Computed values

When GeTi3O8 (space group No. 160) is calculated with PBEsol, the volumetric mass density is 2.035 g cm⁻³, the average nearest-neighbor distance ⟨dNN⟩ is 1.776 Å, the unit cell dimension a is 5.828 Å, the c is 28.65 Å and the average of the 4 shortest interatomic distances from the Ti site is 1.801 Å.
We ran PBEsol on HfCr4C5 (space group No. 166) and found that its volumetric mass density is 8.204 g cm⁻³, its average nearest-neighbor distance ⟨dNN⟩ is 2.057 Å, its unit cell dimension a is 2.972 Å, its c is 35.45 Å and its average of the 6 shortest interatomic distances from the Cr site is 2.050 Å.
In experiments on Se (P3121), the density is 4.8 g/cm³ (hexagonal-rhombohedral, gray) and a = 4.366, c = 4.954 Å (powder, X-ray diffraction reference card). When trigonal Se is calculated with PBE, the volumetric mass density is 4.429 g cm⁻³, the average nearest-neighbor distance ⟨dNN⟩ is 2.404 Å, the c is 5.049 Å and the average of the 2 shortest interatomic distances from the Se site is 2.404 Å.
We ran PBEsol on PbGe2Si7 (space group No. 160) and found that its volumetric mass density is 4.126 g cm⁻³, its average nearest-neighbor distance ⟨dNN⟩ is 2.391 Å, its unit cell dimension a is 3.955 Å, its c is 48.95 Å and its average of the 4 shortest interatomic distances from the Pb site is 2.584 Å.
We ran LDA on InGaP2 (space group No. 156) (P3m1 site ordering, fraction of unlike pairs = 38%) and found that its volumetric mass density is 4.638 g cm⁻³, its average nearest-neighbor distance ⟨dNN⟩ is 2.390 Å, its unit cell dimension a is 3.948 Å and its c is 26.15 Å.
We ran PBE on Sn3Ge3N8 (space group No. 44) and found that its volumetric mass density is 6.786 g cm⁻³, its average nearest-neighbor distance ⟨dNN⟩ is 2.018 Å, its unit cell dimension a is 6.168 Å, its lattice parameter b is 6.229 Å, its c is 8.740 Å and its average distance from the Sn site to its first coordination shell is 2.142 Å.
When GaAl3O6 (space group No. 155) is calculated with PBEsol, the volumetric mass density is 4.627 g cm⁻³, the average nearest-neighbor distance ⟨dNN⟩ is 1.870 Å, the unit cell dimension a is 4.832 Å and the c is 26.27 Å.
When SnIn2Se4 (space group No. 119) is calculated with PBEsol, the volumetric mass density is 6.151 g cm⁻³, the average nearest-neighbor distance ⟨dNN⟩ is 2.717 Å, the unit cell dimension a is 5.711 Å, the c is 10.99 Å and the average of the 6 shortest interatomic distances from the In site is 2.805 Å.
When Ag2In2Si (space group No. 8) is calculated with PBEsol, the volumetric mass density is 8.073 g cm⁻³, the average nearest-neighbor distance ⟨dNN⟩ is 2.800 Å, the unit cell dimension a is 9.257 Å, the lattice parameter b is 4.114 Å, the c is 6.575 Å and the angle β between the conventional lattice vectors a and c is 128.9 degrees.
We ran r2SCAN on Ti5B2Si (space group No. 140) and found that its volumetric mass density is 4.476 g cm⁻³, its average nearest-neighbor distance ⟨dNN⟩ is 2.282 Å, its unit cell dimension a is 6.083 Å, its c is 11.59 Å and its average distance from the Ti site to its first coordination shell is 2.539 Å.
We ran PBE on B1 SnC and found that its volumetric mass density is 7.851 g cm⁻³, its average nearest-neighbor distance ⟨dNN⟩ is 2.400 Å, its unit cell dimension a is 4.800 Å and its average of the 6 shortest interatomic distances from the Sn site is 2.400 Å.
We ran PBE on ZnCo2Te4 (space group No. 227) and found that its volumetric mass density is 6.992 g cm⁻³, its average nearest-neighbor distance ⟨dNN⟩ is 2.592 Å, its unit cell dimension a is 10.96 Å and its average of the 6 shortest interatomic distances from the Co site is 2.578 Å.
We ran PBE on Mo6IrAu (space group Pm-3) (+3% biaxial strain in the (110) plane) and found that its volumetric mass density is 12.31 g cm⁻³, its average nearest-neighbor distance ⟨dNN⟩ is 2.547 Å, its largest Au–ligand distance in the first coordination shell is 2.885 Å and its relative change in the (110) interplanar spacing is -3.179 %.
We ran PBE on GeSi2C3 (space group No. 156) and found that its volumetric mass density is 4.096 g cm⁻³, its average nearest-neighbor distance ⟨dNN⟩ is 1.911 Å, its unit cell dimension a is 3.156 Å, its c is 15.49 Å and its average of the 4 shortest interatomic distances from the Ge site is 1.970 Å.
We ran r2SCAN on KSrNbSbO6 (space group No. 216) and found that its volumetric mass density is 5.312 g cm⁻³, its average nearest-neighbor distance ⟨dNN⟩ is 2.179 Å, its unit cell dimension a is 8.178 Å and its average of the 6 shortest interatomic distances from the Sb site is 2.103 Å.
We ran PBE on TaSbS5 (space group No. 107) and found that its volumetric mass density is 2.926 g cm⁻³, its average nearest-neighbor distance ⟨dNN⟩ is 2.372 Å, its unit cell dimension a is 6.151 Å, its c is 13.89 Å and its average of the 2 shortest interatomic distances from the S site is 2.597 Å.
When YSc2In2N5 (space group No. 139) is calculated with r2SCAN, the volumetric mass density is 6.277 g cm⁻³ and the average nearest-neighbor distance ⟨dNN⟩ is 2.275 Å.
When La2TiFeO6 (space group No. 225) is calculated with r2SCAN, the volumetric mass density is 6.535 g cm⁻³, the average nearest-neighbor distance ⟨dNN⟩ is 2.111 Å, the unit cell dimension a is 7.859 Å and the average of the 6 shortest interatomic distances from the Fe site is 1.992 Å.
When Ge2HfSnO6 (space group P4/mmm) is calculated with PBE, the volumetric mass density is 6.604 g cm⁻³, the average nearest-neighbor distance ⟨dNN⟩ is 2.196 Å, the unit cell dimension a is 4.088 Å, the c is 8.100 Å and the average of the 6 shortest interatomic distances from the Sn site is 2.033 Å.
We ran PBEsol on Li2VNbO6 (space group P4/m) and found that its volumetric mass density is 4.080 g cm⁻³, its average nearest-neighbor distance ⟨dNN⟩ is 1.966 Å, its unit cell dimension a is 5.199 Å, its c is 3.821 Å and its average of the 6 shortest interatomic distances from the V site is 1.877 Å.
When Hg2Ga (space group No. 189) is calculated with PBEsol, the volumetric mass density is 11.88 g cm⁻³, the average nearest-neighbor distance ⟨dNN⟩ is 2.972 Å, the unit cell dimension a is 8.320 Å, the c is 3.294 Å and the average distance from the Hg site to its first coordination shell is 3.190 Å.
When GaB4N4P (space group No. 160) is calculated with PBE, the volumetric mass density is 4.045 g cm⁻³, the average nearest-neighbor distance ⟨dNN⟩ is 1.637 Å, the unit cell dimension a is 2.841 Å, the c is 35.23 Å and the average of the 4 shortest interatomic distances from the Ga site is 1.874 Å.
We ran PBEsol on AlCoO3 (space group No. 221) and found that its volumetric mass density is 4.727 g cm⁻³, its average nearest-neighbor distance ⟨dNN⟩ is 1.954 Å, its unit cell dimension a is 3.610 Å and its average of the 12 shortest interatomic distances from the Al site is 2.553 Å.
We ran rev-vdW-DF2 on W2MoSnS8 (space group P-6m2) and found that its volumetric mass density is 6.096 g cm⁻³, its average nearest-neighbor distance ⟨dNN⟩ is 2.461 Å, its unit cell dimension a is 3.275 Å, its c is 24.60 Å and its average of the 6 shortest interatomic distances from the Sn site is 2.525 Å.